Computed values

Crystal	Symmetry	Case	Method	Remark	Calculated energy band gap [eV]	observed
La2Hf2O7 pyrochlore	-	-	B3LYP	-	6.32	La2Hf2O7 (pyrochlore, Fd-3m): optical gap = 5.55 eV (film, indirect, annealed at 950 C, transmittance Tauc plot)
CsYTe3O8	R-3, No. 148	at the r2SCAN geometry	B3LYP	-	5.09	-
inverse spinel MgIn2S4	Imma, No. 74	-	r²SCAN	-	1.52	-
perovskite BaZrS3	Pnma	on the r2SCAN+rVV10 structure	evGW0	-	2.20	band gap = 1.78 eV (powder, diffuse reflectance)
Ba6BiB3S12	P21/c, No. 14	at the r2SCAN+rVV10 geometry	G0W0 from r²SCAN, plus r²SCAN's shift by spin-orbit coupling	-	3.67	-
Sr4V2O4(Se2O5)(SeO3)4	Fdd2, No. 43	-	HSEsol	-	4.23	band gap = 2.66 eV (powder, UV-vis diffuse reflectance)
β-GaS	P63/mmc	on the r2SCAN+rVV10 structure	HSE	-	2.35	band gap = 2.4 eV (approximate)
alpha-MgH2	P42/mnm	-	optB88-vdW	-	4.00	-
Rb2CuVS4	Fddd, No. 70	-	PBE0	-	3.10	-
cubic Mg2Ge	-	at the r2SCAN geometry	TASK	-	0.85	band gap = 0.55 eV (cubic)
rhodochrosite (MnCO3)	R-3c	-	BEEF-vdW	-	2.82	-
Cd4As2I3	Pa-3, No. 205	at the r2SCAN+rVV10 geometry	HSE06 with spin-orbit coupling	-	2.14	-
CoTiO3	R-3, No. 148	after r2SCAN+U structural relaxation	LC-ωPBE	-	9.18	band gap = 2.25 eV
Ca4Al6WO16	I-43m, No. 217	-	r²SCAN+D4	-	4.54	-
SnF4	I4/mmm	-	LDA	-	3.35	-
Dy3Ga5O12 garnet	-	-	HSE	4f levels left out	5.29	-
Gd4GaSbS9	Aea2, No. 41	at the r2SCAN geometry	HSE	-	3.13	band gap = 2.41 eV (orthorhombic)
KNb3O8	Cmcm, No. 63	-	HSE	-	4.21	optical gap = 3.06 eV (solid-state synthesis, photocatalyst powder)
Tl3AsS4 fangite	-	-	PBE+D3	D3 may have made this false	1.57	band gap = 1.8 eV
BaSrTi2O6	Fm-3m, No. 225	at the r2SCAN geometry	B3LYP	-	3.59	Ba0.5Sr0.5TiO3 (alloy, Pm-3m): optical gap = 3.05 eV (film, spin-coated at 5500 rpm on Si, annealed at 850 C, Tauc plot from reflectance)
La2Ti2O7	P21, No. 4	-	PBE0	-	5.32	band gap = 3.8 eV (monoclinic perovskite)
TeI4	I41/amd, No. 141	-	HSE06, corrected for spin-orbit coupling	-	2.30	-
tetragonal PbTiO3	P4mm	-	LAK	-	2.49	-
olivine-type Cd2GeO4	-	at the r2SCAN geometry	CAM-B3LYP	-	5.84	band gap = 3.15 eV (powder, photoelectrolysis spectra)
Li2In2SiS6	Cc, No. 9	at the r2SCAN geometry	G0W0 from r²SCAN, plus r²SCAN's shift by spin-orbit coupling	-	3.89	band gap = 3.61 eV (powder)
AgPd(IO3)3	P-1, No. 2	-	r²SCANh	-	2.90	-
K2Sn2S5	C2/c, No. 15	at the r2SCAN+rVV10 geometry	PBE0	-	3.07	band gap = 2.36 eV (monoclinic)
chalcopyrite CuGaSe2	I-42d	on the r2SCAN structure	HISS	-	1.82	band gap = 1.73 eV (chalcopyrite, low temperature)
cubic SrF2	Fm-3m	on the r2SCAN structure	HISS	-	10.15	-
farringtonite Mg3(PO4)2	P21/c	-	r²SCANh	-	6.89	-
Eu3In2P4	Pnnm, No. 58	-	B3LYP	-	0.85	band gap = 0.5 eV (approximate, from ln rho = Eg/2kT fit over 130-300 K, resistivity vs temperature)
chalcopyrite ZnSnAs2	I-42d	-	HSE06+D3	-	0.91	band gap = 0.73 eV (chalcopyrite, 300 K)